## orthorhombic Cu3PSb (No. 25)
PET-MAD-S 1.6 (machine-learned potential) results
remark: doubtful: it relaxed to a cell whose proportions differ from the given one's by over 8%
enthalpy of formation: 0.08 eV per atom

## AlAgTe2 (P-421m)
DFT-LDA results
enthalpy of formation: -0.16 eV per atom

## triclinic LiFeMo2O8 (No. 2)
PBE+U results
enthalpy of formation: -2.06 eV per atom

## rhombohedral InSb3S6 (No. 160)
MACE-MPA-0 (machine-learned potential) results
remark: doubtful: it includes the strain energy of another functional's geometry
enthalpy of formation: -0.28 eV per atom

## orthorhombic YScAlN3 (No. 44)
DFT (PBE) results
remark: doubtful: it includes the strain energy of another functional's geometry
enthalpy of formation: -1.62 eV per atom

## tetragonal Ti2RhAl (No. 123)
DFT (PBEsol) results
remark: doubtful: it includes the strain energy of another functional's geometry
enthalpy of formation: -0.52 eV per atom

## KTaO3 (R3m)
DFT (PBE) results
enthalpy of formation: -2.67 eV per atom
experimental value: KTaO3 (perovskite, Pm-3m): formation enthalpy = -1408 kJ/mol (powder, calorimetry)

## monoclinic In2BiSbTe4 (No. 12)
DFT-LDA results
remark: doubtful: it includes the strain energy of another functional's geometry
enthalpy of formation: -0.20 eV per atom

## pre-perovskite lead titanate (No. 87)
SCAN results
remark: doubtful: it includes the strain energy of another functional's geometry
enthalpy of formation: -2.57 eV per atom
experimental value: PbTiO3 (macedonite, P4mm): formation enthalpy = -1198.7 kJ/mol (298.15 K)

## cubic BaHg (No. 221)
DFT (PBE) results
enthalpy of formation: -0.53 eV per atom

## alpha-PbO2-type tin dioxide
DFT (PBE) results
remark: doubtful: it includes the strain energy of another functional's geometry
enthalpy of formation: -1.61 eV per atom
experimental value: SnO2 (tetragonal, P42/mnm): formation enthalpy = -580.7 kJ/mol (298 K)

## trigonal TaV2CN2 (No. 156)
MACE-MPA-0 (machine-learned potential) results
enthalpy of formation: -0.67 eV per atom

## monoclinic LaYTa2O8 (No. 3)
DFT (PBE) results
enthalpy of formation: -3.26 eV per atom

## Rb2Bi2Fe2O7 (P-3m1)
PBE+U results
enthalpy of formation: -1.72 eV per atom

## trigonal Hf2TiC2N (No. 156)
PET-MAD-S 1.6 (machine-learned potential) results
enthalpy of formation: -1.42 eV per atom

## wurtzite gallium antimonide (No. 186)
DFT (PBE) results
enthalpy of formation: -0.15 eV per atom
experimental value: GaSb (ZnS type, F-43m): formation enthalpy = -41.7 kJ/mol, or -0.216 eV/atom (298 K)

## AuZn3 (P-6m2)
MACE-MPA-0 (machine-learned potential) results
enthalpy of formation: -0.07 eV per atom
experimental value: AuZn3 (Pm-3n): formation enthalpy = -93.8 kJ/mol (298 K)

## monoclinic RuCoCu4Al6 (No. 10)
DFT-LDA results
remark: doubtful: it includes the strain energy of another functional's geometry
enthalpy of formation: -0.22 eV per atom

## hexagonal ordered Si0.5Sn0.5 (No. 186)
rSCAN results
remark: doubtful: it includes the strain energy of another functional's geometry
enthalpy of formation: 0.16 eV per atom

## rhombohedral Sn2ZrTiO6 (No. 160)
DFT (PBEsol) results
enthalpy of formation: -2.46 eV per atom

## Ag2ClBr (Imma)
DFT-LDA results
remark: doubtful: it includes the strain energy of another functional's geometry
enthalpy of formation: -0.42 eV per atom

## trigonal ZrPCl (No. 156)
DFT-LDA results
enthalpy of formation: -1.24 eV per atom

## tetragonal PdCuIr4 (No. 123)
DFT (PBEsol) results
remark: doubtful: it includes the strain energy of another functional's geometry
enthalpy of formation: 0.86 eV per atom

## tetragonal Sb2RhCoO6 (No. 99)
DFT (PBE) results
remark: doubtful: it includes the strain energy of another functional's geometry
enthalpy of formation: -0.70 eV per atom